Simulation summary

r2SCAN meta-GGA predicts that GaNi₁₆Si₃₁ (R3m, #160) has a net magnetization of 0.0 μB per atom.

r2SCAN meta-GGA predicts that SrBa₄As₄ (Cmce, #64) has a net magnetization of 0.0 μB per atom.

r2SCAN meta-GGA gives CsCl-type MnV (non-spin-polarized) a volume of 12 Å^3/atom. As measured, MnV (Pm-3m) has a volume of 12.19 Å³/atom (diffraction).

QSGW with the vertex predicts that ilmenite-type MgSnO3 (R-3) has an Eg (QSGW with vertex corrections) of 6.07 eV and an Eg^dir (QSGW + vertex) of 6.28 eV. As measured, MgSnO3 (phase not stated) has an optical gap of 3.38 eV (film, direct allowed, spray-deposited from 1:1 Mg:Sn solution, annealed at 500 C, Tauc plot).

r2SCAN meta-GGA gives Hf₅Al₂N₃ (R-3m, #166) a compression modulus of 181 GPa.

r²SCAN+rVV10 predicts that AlZn₂LiS₄ (Pc, #7) has a net magnetization of 0.0 μB per atom.

r²SCANh gives RhCuLa₂O₆ (P2₁/c, #14) a net magnetization of 0.2 μB per atom.

HSE06 with spin-orbit coupling gives Bi₂Ca₄O (I4/mmm, #139) a theoretical energy band gap of 0.9 eV.

r2SCAN meta-GGA gives Zr₃SrC₂N₂ (01-18) (R-3m, #166) a ΔE_ads of undissociated NH₃ at the r²SCAN level of -0.72 eV.

r2SCAN meta-GGA predicts that Sc₆K₂Se₆S₃ (P6₃/mcm, #193) has a volume of 24 Å^3/atom.

r2SCAN meta-GGA gives W₂Ta₁₄CsSi₁₆N₄₀ (C2, #5) a density ρ of 7.08 g/cm^3, a decomposition energy (negative if stable) of 36 meV per atom, a cohesive energy of the solid of 6.63 eV per atom and a DOS at EF of 0.14 per eV per atom.

r2SCAN meta-GGA gives NiY₂N (Cmcm, #63) a formation energy of -1.1 eV per atom.